Simulation summary

Cs3TlSb2 [C2/m], (10-1) surface by r²SCAN → γ_surf 0.12 J/m²
ordered Cd0.5Zn0.5S2 [P21/c] by HSEsol → net magnetic moment μ 0.00 Bohr magnetons per atom
Se2S [P2/c], temperature: 900, bands: hse06, carriers: electrons, doping: 19 by strained cells' stresses (r2SCAN) → longitudinal (P-wave) modulus fed into AMSET 20 GPa
TaNiB2 [C2/m], (11-2)-oriented surface, nonmagnetic calculation by GGA-PBEsol → γ_surf 3.02 J/m²
Li2Zn3SnN4 [I-42m] by HSE06 → net magnetic moment μ 0.00 Bohr magnetons per atom
CsRbLuGaO4 [Pca21] by r2SCANh → electronic dielectric constant 3.00
TaCoSi [F-43m], temperature: 300 by Boltzmann equation in r2SCAN → average κL (r2SCAN, 300 K) 33.3 W m-1 K-1, smallest eigenvalue of the κL tensor at 300 K (r2SCAN-BTE) 33.31 W m-1 K-1, max-to-min anisotropy ratio of the phonon thermal conductivity at 300 K from r²SCAN BTE calculations 1.00, mean relative phonon linewidth at 300 K (BTE, r2SCAN) 0.37 %, coherence fraction κC/(κP + κC) at 300 K from r2SCAN BTE calculations 0.14 %
CaAl3 [P63/mmc], (11-24)-oriented surface by r²SCAN → γ_surf 0.86 J/m²
RuVO4 [Pc], double counting: fixed, bands: r2scan, kelvin: 600 by r2SCAN+DMFT at 600 K with a fixed double counting (remark: with mostly assumed scattering) → κel (DMFT, PM phase, T = 600 K) 4.0 W m-1 K-1
Zn3GaAsS3 [Pmm2] by r2SCAN+rVV10 → G-modulus 38 GPa, Young's modulus 98 GPa
Sr2La3C10 [I4/mmm] by r2SCAN, from the optical spectrum → plasma frequency of the Drude term 3.73 eV
K3CuO2 [P41212] by r2SCAN+U → highest zone-centre vibrational wavenumber excluding the longitudinal-optical (LO) shift 625 1/cm, fraction of the total IR intensity in the strongest line 46 %, maximum IR mode intensity 723 km/mol per formula unit, ΣI_IR/V (all modes) 12.78 km/mol per Å³, position of the strongest IR band 625 1/cm
AgCuO2 [C2/m] by r2SCAN+U → theoretical density 7.08 g/cm³, energy above the convex hull of competing phases 48 meV atom⁻¹, density of states at the Fermi energy 0.13 per eV per atom
Ga3OBr5 [P-1], (010)-oriented surface by r2SCAN+rVV10 → γ_surf 0.14 J/m²
ZnGa2GeN4 [Pmn21] by HSE06 → calculated band-gap energy 3.23 eV; vs experiment: ZnGa2GeN4 (alloy, P63mc): band gap 3.02 eV
GdFeCo [Imma] by r²SCAN → net magnetic moment μ 1.35 Bohr magnetons per atom